DFT results

formula, space group, system, theory, remark, result, experiment
HfZrSi2O8, I-4m2, biaxially strained by +1.6% in the (001) plane, PBE0@PBE, -, calculated minimum direct band gap 7.771 eV, -
BaSrHf2O6, P4/mmm, biaxially strained by -1% in the (001) plane, GLLB-SC, -, CBM effective mass 0.56 m₀, -
Cd2Mg2S3Se, P3m1, -, MACE-MPA-0 (machine-learned potential), -, G_VRH 15.84 GPa; Young's modulus (Voigt–Reuss–Hill average) 42.92 GPa; elastic constant C11 72.20 GPa; elastic constant C12 43.83 GPa; elastic constant C13 33.16 GPa; elastic constant C33 78.61 GPa, -
Cs2FeCoF6, P-3m1, -, r²SCAN, -, magnetization M 0.70 Bohr magnetons per atom, -
hcp Ti, -, -, MEAM (force field), -, G_VRH 41.39 GPa; Young's modulus (Voigt–Reuss–Hill average) 110.4 GPa; energy per atom referenced to the P6/mmm structure -60.98 meV per atom; Voigt-Reuss-Hill Poisson ratio ν_VRH 0.334; polycrystalline longitudinal elastic wave velocity vl 6.017 km/s; transverse sound velocity vt of the polycrystalline aggregate 3.006 km/s, "shear modulus 43.8 GPa (293 K, isotropic aggregate), Young's modulus 115.7 GPa (293 K), Poisson's ratio 0.33 (alpha, hcp, commercially pure), longitudinal speed of sound 6130 m/s (293 K), transverse speed of sound 3.12 km/s (at room temperature)"
α-quartz SiO2, P3_221, -, r²SCAN, doubtful: it includes the strain energy of another functional's geometry, ΔHf -3.04 eV/atom, "formation enthalpy -910.7 kJ/mol, or -3.146 eV/atom (alpha quartz, single crystal, 298.15 K)"
RuIr, P4/mmm, -, PBE, -, ΔHf -0.02 eV/atom, -
MnFeSe2, P-3m1, -2.4% strain applied along the [0001] axis, PBE, -, magnetization M 1.25 Bohr magnetons per atom, -
In3Al2GaP3As3, Cm, -2% strain applied along the [001] axis, HSE06@PBE, -, calculated minimum direct band gap 1.785 eV, -
SnSeTe, -, "2D sheet, in the unit cell of MoSeTe", PBE, -, average distance from each atom to its closest neighbor 2.989 Å; vertical distance between the top and bottom atoms 5.125 Å; average nearest-neighbor distance at the 6-coordinate Sn site 3.100 Å, -
HfSnO4, Cmmm, biaxially strained by +2.4% in the (001) plane, CHGNet 0.3.0+D3(BJ) (machine-learned potential), -, volume 12.9 Å3/atom, -
IrAgRuAl9, P4mm, -, PBE, -, "near-Fermi-level density of states (DOS, window half-width ≈ 0.4 eV) 0.410 states/eV per atom", -
Al5InGa2Sb2As6, Pm, -, PET-MAD-S 1.6 (machine-learned potential), -, ΘD (elastic) 314.1 K, -
InSe, -, sheet, LDA, -, ionization potential 6.11 eV, -
CrPS4, -, "2D sheet, biaxial in-plane strain ε = +1%", HSE06, -, magnetization M 0.50 Bohr magnetons per atom, -
Zr4Co2In5, P2/m, -, PBE, -, lattice constant a 7.559 Å; unit cell dimension b 3.303 Å; unit cell dimension c 9.094 Å; conventional-cell β 94.90 °, -